We ran DFT-PBEsol on Cd2AgAu5 (I4/mmm, #139) and found that its bulk modulus K is 141 GPa.
When In4AsP3 (Pm-3m) is calculated with GFN1-xTB (tight binding), the bulk modulus K is 97 GPa.
When Li2InGaS4 (I-4, #82) is calculated with DFT-PBEsol, the bulk modulus K is 43 GPa.
We ran DFT-PBEsol on Mg2IrPtCu4 (I4/mmm, #139) and found that its bulk modulus K is 156 GPa.
When NiPdZn10 (C2/m) is calculated with DFT-PBEsol, the bulk modulus K is 120 GPa.
We ran PET-OMAD-S (machine-learned potential) on Y2RuSi (Amm2, #38) and found that its bulk modulus K is 88 GPa.
When Zr5TiSn2 (I4/mmm, #139) is calculated with hybrid DFT (HSE06), the bulk modulus K is 108 GPa.
When AuAlSiSe4 (I-4) is calculated with DFT-PBEsol, the bulk modulus K is 43 GPa.
When TaAs2 (P4/nmm, #129) is calculated with DFT-PBEsol, the bulk modulus K is 150 GPa.
When Ag2AlGaSe2Te2 (C2) is calculated with PET-MAD-S 1.6 (machine-learned potential), the bulk modulus K is 47 GPa.
We ran PET-OMat-S (machine-learned potential) on V2PtC (R3m, #160) and found that its bulk modulus K is 223 GPa.
We ran PET-OMat-S (machine-learned potential) on Ga4AsPSb2 (I-4, #82) and found that its bulk modulus K is 54 GPa.
When La2TeS (R-3m, #166) is calculated with DFT-PBEsol, the bulk modulus K is 73 GPa.
When Tl3Ga3SeS2Te3 (P1, #1) is calculated with MACE-MPA-0+D3(BJ) (machine-learned potential), the bulk modulus K is 28 GPa.
When Pt is calculated with DFT (r2SCAN), the bulk modulus K is 274 GPa. In the lab, Pt (Fm-3m) shows a bulk modulus of 278 GPa.
When ZnCdSn2P2As2 (C2, #5) is calculated with PET-MAD-S 1.6+D3(BJ) (machine-learned potential), the bulk modulus K is 62 GPa.